1. CoZn5O6 (P3m1), -1% biaxial strain in the (0001) plane: SevenNet-l3i5 (machine-learned potential) ΔE vs. the undeformed cell 1.468 meV atom⁻¹, mean in-plane normal stress in the tension-positive convention -1.915 GPa
2. Pb2ZrNbO6 (R3m): MACE-MPA-0 (machine-learned potential) VRH shear modulus G 33.78 GPa, polycrystalline Young's modulus (Hill) 92.17 GPa, energy difference ΔE with respect to the P4/mmm phase -35.62 meV atom⁻¹
3. CoFe (Pm-3m): GGA-PBE volume 11.6 Å^3/atom [experiment: volume = 11.66 Å³/atom (diffraction)]
4. ZnSnN2 (R-3m), on the lattice of ZnGeN2: PBE+D3(BJ) (remark: without LO-TO splitting) top zone-centre optical mode 670 1/cm
5. elemental bismuth (Bi) (I4_1/amd): vdW-DF D(E) averaged from about 0.2 eV below to about 0.2 eV above E_F 0.595 states/eV per atom, mean Fermi velocity ⟨v_F⟩ 13.16 10⁵ m/s
6. CuFeV2O7 (C2): GGA-PBEsol volume 11.7 Å^3/atom
7. InGaNAs (P3m1): MS2 calculated electronic band gap 0.00 eV
8. NaZnP (P4/nmm): GGA-PBEsol formation energy from the elements -0.41 eV atom⁻¹